First-principles data

According to SevenNet-0 (machine-learned potential), Co<sub>4</sub>Ni<sub>2</sub>Zn<sub>2</sub>C (P4/mmm) has a V/N of 11.1 Å³ per atom.

According to vdW-DF-C09, TiS<sub>2</sub>I<sub>2</sub> (P-1) has a V/N of 27.4 Å³ per atom.

At the SevenNet-l3i5 (machine-learned potential) level, PbHfO<sub>3</sub> (Ima2) shows a V/N of 15.6 Å³ per atom. Experiment gives PbHfO3 (Pbam) a volume of 13.97 Å³/atom (diffraction).

At the BEEF-vdW level, Ca<sub>2</sub>RhAgN (P4/mmm) shows a V/N of 20.0 Å³ per atom.

At the DFT (r2SCAN) level, Sc<sub>2</sub>CuC<sub>2</sub> (C2/m) shows a V/N of 13.8 Å³ per atom.

According to DFT (LDA), CrGeO4 (I41md) has a V/N of 9.1 Å³ per atom.

At the SevenNet-l3i5 (machine-learned potential) level, Co21Ni2Pt (Immm) shows a V/N of 11.1 Å³ per atom.

At the DFT (PBEsol) level, WNiRu<sub>3</sub> (Cm) shows a V/N of 13.3 Å³ per atom.